Computed values

Compound & Symmetry & System & Method & Result & lab value \\
\hline
ZrGeSi2O8 & C2/m & +2.4% biaxial strain in the (001) plane & PBE & calculated direct gap Eg,dir 2.902 eV & - \\
paraelectric SbSI & - & under uniaxial strain of -1.2% in the [010] direction & HSE06@PBE & calculated E_gap 2.31 eV & unstrained SbSI (paraelectric orthorhombic Pnma): band gap = 1.89 eV (single crystal, 300 K, optical absorption spectroscopy) \\